{"formula": "InScYN3(110) surface", "sg": "I4mm, no. 107", "case": "t_film = 9.4 Å", "xc": "DFT-PBE", "ionization energy [eV]": 3.69}
{"formula": "ferroelectric orthorhombic zirconium oxide(100) surface", "case": "t_film = 10.6 Å", "xc": "revPBE", "ionization energy [eV]": 6.69}
{"formula": "CaH4CdO4", "sg": "P2/m, no. 10", "case": "atomically thin sheet, 2-layer slab", "xc": "PBE+D3(BJ)", "ionization energy [eV]": 4.56}
{"formula": "gallium monosulfide", "sg": "R-3m, no. 166", "case": "atomically thin sheet, layer number N = 1", "measured": "GaS (P63/mmc): ionisation energy = 6.5 eV", "xc": "PBE0+D3(BJ)-ATM", "ionization energy [eV]": 7.22}
{"formula": "cadmium(II) sulfide(10-10) surface", "sg": "P63mc, no. 186", "case": "t_film = 7.3 Å", "measured": "CdS (phase not stated): ionisation energy = 7.26 eV (photothreshold)", "xc": "DFT-PBE", "ionization energy [eV]": 5.84}
{"formula": "ceria (cerium(IV) oxide)", "sg": "Fm-3m, no. 225", "case": "(111)-oriented surface, t_film = 6.3 Å", "measured": "CeO2 (Fm-3m): ionisation energy = 7.55 eV (film, (111) face, photoelectron spectroscopy)", "xc": "revPBE+D3(BJ)", "ionization energy [eV]": 6.19}
{"formula": "ZnHg4SeTe4(11-20) surface", "sg": "R3m, no. 160", "case": "t_film = 6.7 Å", "xc": "DFT (r2SCAN)", "ionization energy [eV]": 5.20}
{"formula": "ordered Sn0.5Ge0.5O2(001) surface", "sg": "P-421m, no. 113", "case": "t_film = 12.2 Å", "xc": "hybrid DFT (HSE06)", "ionization energy [eV]": 7.11}
{"formula": "3C-carborundum(110) surface", "sg": "F-43m, no. 216", "case": "hydrogen-terminated film, 7.7 Å thick", "xc": "HSE06@PBE", "ionization energy [eV]": 5.71}
{"formula": "AlGaInP3(010) surface", "sg": "Imm2, no. 44", "case": "t_film = 5.9 Å", "xc": "HSE06@PBE", "ionization energy [eV]": 5.76}
{"formula": "zinc germanium diarsenide", "case": "(110) surface slab, ~8 Å thick, outermost As replaced by Bi", "xc": "LAK", "ionization energy [eV]": 4.45}
{"formula": "cubic BAs", "sg": "F-43m", "case": "(110) surface, 15.2 Å film", "xc": "DFT-PBEsol", "ionization energy [eV]": 5.09}
{"formula": "germanium(II) telluride", "case": "(11-20) surface slab, ~8 Å thick, outermost Ge replaced by Pb", "xc": "rev-vdW-DF2", "ionization energy [eV]": 4.37}
{"formula": "HgCs2O2(110) surface", "sg": "I4/mmm, no. 139", "case": "t_film = 9.6 Å", "xc": "HSE06@PBE", "ionization energy [eV]": 4.89}
{"formula": "rock salt yttrium(III) nitride(001) surface", "case": "t_film = 9.8 Å", "xc": "DFT-PBE", "ionization energy [eV]": 3.18}
{"formula": "TaNbO5", "sg": "Cm", "case": "(010) surface, 9.6 Å film", "xc": "vdW-DF-C09", "ionization energy [eV]": 6.01}
{"formula": "2H-aluminum monophosphide(10-10) surface", "case": "t_film = 10.0 Å", "xc": "DFT (r2SCAN)", "ionization energy [eV]": 5.93}
{"formula": "ordered Sc0.25Al0.75N(11-20) surface", "sg": "P3m1, no. 156", "case": "t_film = 8.0 Å", "xc": "vdW-DF-cx", "ionization energy [eV]": 4.86}
{"formula": "zinc-blende CdTe", "sg": "F-43m", "case": "(110) surface, 11.4 Å film", "measured": "ionisation energy = 5.8 eV ((110) face)", "xc": "DFT-PBE", "ionization energy [eV]": 5.22}
{"formula": "ordered AlP0.75As0.25(010) surface", "sg": "Cm, no. 8", "case": "t_film = 5.9 Å", "xc": "rev-vdW-DF2", "ionization energy [eV]": 5.67}
{"formula": "α-CdSO4", "sg": "Pmn21", "case": "(100) surface, 9.8 Å film", "xc": "HSE06@PBE", "ionization energy [eV]": 9.01}
{"formula": "Ga2NAs(11-20) surface", "sg": "P3m1, no. 156", "case": "t_film = 7.1 Å", "xc": "DFT-PBEsol", "ionization energy [eV]": 4.98}
{"formula": "BaPSe3", "sg": "P21/c", "case": "(010) surface, 8.1 Å film", "xc": "PBE+D3", "ionization energy [eV]": 4.33}
{"formula": "BiSbTe3", "sg": "R3m, no. 160", "case": "atomically thin sheet, 2-layer slab", "xc": "DFT (LDA)", "ionization energy [eV]": 5.12}
{"formula": "tantalum(V) oxide(001) surface", "sg": "C2/m, no. 12", "case": "t_film = 13.8 Å", "xc": "HSE06@PBE", "ionization energy [eV]": 7.61}
{"formula": "r-boron nitride", "sg": "R3m, no. 160", "case": "atomically thin sheet, 2-layer slab", "xc": "MS2", "remark": "doubtful", "ionization energy [eV]": 5.83}
{"formula": "rock salt magnesium monoxide(110) surface", "case": "t_film = 9.0 Å", "measured": "MgO (Fm-3m): ionisation energy = 6.7 eV (MIES)", "xc": "PBEsol+D3(BJ)", "ionization energy [eV]": 4.38}
{"formula": "Cd5S4Se", "sg": "Imm2", "case": "(100) surface, 4.2 Å film", "xc": "DFT-PBEsol", "ionization energy [eV]": 5.92}
{"formula": "B1 lithium chloride(110) surface", "case": "t_film = 5.4 Å", "xc": "hybrid DFT (HSE06)", "ionization energy [eV]": 7.23}
{"formula": "indium monophosphide", "case": "(110) surface slab, ~12 Å thick, outermost P replaced by As", "xc": "BLYP+D3(BJ)", "ionization energy [eV]": 4.55}
{"formula": "NbLaN2Cl2", "sg": "R3m, no. 160", "case": "atomically thin sheet, 2-layer slab", "xc": "optB88-vdW", "remark": "doubtful", "ionization energy [eV]": 7.30}
{"formula": "MgZnO2", "sg": "P3m1", "case": "(11-20) surface, 9.8 Å film", "xc": "PBE+D3", "ionization energy [eV]": 5.69}